Calculated properties

Compound; Symmetry; Case; experiment; Theory; Remark; Result
B2 AlIr; Pm-3m; -; -; LAK; doubtful; "density of states within about 0.2 eV of the Fermi energy 0.200 states/eV per atom; ⟨v_F⟩ 3.621 10⁵ m/s"
rhombohedral Al₂NP; R3m; (0001) plane strained biaxially by +1.5%; -; DFT (PBEsol); without LO-TO splitting; highest phonon wavenumber at q = 0 (without LO–TO splitting) 640 cm⁻¹
elpasolite cesium lithium lanthanum chloride; Fm-3m; 3 GPa; -; HSE06@PBE; doubtful: the result may have an error that comes from the set-up or the analysis; theoretical band gap E_g 8.4 eV
monoclinic Co₇Cu; C2/m; -; -; MACE-MPA-0 (machine-learned potential); -; lowest zone-centre optic mode frequency (negative when imaginary) 130.5 cm⁻¹
orthorhombic silver aluminum ditelluride; Amm2; -; -; PBE+D3(BJ); -; maximum first-shell bond length around silver 2.949 Å
trigonal CdZnSe₂; P-3m1; -; -; rev-vdW-DF2; -; "density ρ 5.391 g/cc; average nearest-neighbor distance ⟨d_NN⟩ 2.570 Å; a-axis lattice constant 4.256 Å; lattice constant c 13.19 Å; average of the 4 shortest interatomic distances from the Se site 2.623 Å"
CoCl2; -; sheet, -1.5% uniaxial strain along a shortest lattice vector; -; PW91; -; total magnetic moment per atom 1.0 Bohr magnetons per atom
alpha-trimagnesium dibismuthide; P-3m1; -; bulk modulus = 38.4 GPa (resonant ultrasound spectroscopy); BLYP+D3(BJ); -; incompressibility 43 GPa